DFT results

r2SCAN+rVV10 predicts that WTiMo2Te8 (space group Pmm2) (at 1 GPa) (remark: without LO-TO splitting) has a highest phonon wavenumber at q = 0 (without LO–TO splitting) of 289 cm-1. DFT-PBEsol gives RbMoTeO6 (space group P312) an average volume per atom of 16.9 Å³/atom. DFT-HSE06 predicts that hexagonal Nb5As2P3 (space group P-6m2) has a N(E) within ~0.2 eV of E_F of 0.138 states/eV per atom. DFT-r2SCAN predicts that orthorhombic LuCoC2 (space group Amm2) (remark: doubtful) has an average electron speed at the Fermi level of 2.512 10⁵ m/s. GAM gives Cu6InSn (space group Fm-3m) a heat of formation of -0.05 eV per atom. PET-MAD-S 1.6 (machine-learned potential) predicts that orthorhombic Ga2AlSb3 (space group F222) has an average volume per atom of 23.4 Å³/atom. DFT-PBEsol gives orthorhombic La2AlSi2 (space group Immm) (lattice parameters set to La2InSi2 values) an electron-phonon interaction constant lambda of 0.950 and an electron mean free path at 300 K of 3.128 nm. r2SCAN+SOC predicts that monoclinic Pt2Te2SeS (space group Pm) has a N(E) within ~0.2 eV of E_F of 0.245 states/eV per atom. DFT (LDA) predicts that orthorhombic Sr2AgAuCu2Si4 (space group C222) has a N(E) within ~0.2 eV of E_F of 0.307 states/eV per atom. DFT-PBEsol gives tetragonal Sr2Co2OSe2F2 (space group I4/mmm) (under 12 GPa pressure) (remark: without LO-TO splitting) a highest phonon wavenumber at q = 0 (without LO–TO splitting) of 438 cm-1. BLYP gives K2PbI4 (space group C2/m) an average volume per atom of 50.3 Å³/atom. DFT-r2SCAN predicts that trigonal PtCu2Al2 (space group P3m1) has an average volume per atom of 14.7 Å³/atom. DFT (LDA) predicts that tetragonal Cr2Mn3Al (space group P4/mmm) (biaxially strained by -1.5% in the (001) plane) has an average volume per atom of 10.6 Å³/atom. vdW-DF-cx predicts that tetragonal InCu2PSe4 (space group I-42m) has a heat of formation of -0.03 eV per atom. DFT-PBEsol gives Pb5Mg2S5Se2 (space group R3m) a calculated E_g (direct) of 0.382 eV. r2SCAN+D3(BJ) predicts that Ba3V2O8 (space group R-3m) has an average volume per atom of 15.7 Å³/atom. As measured, it has a volume of 15.79 Å³/atom (diffraction).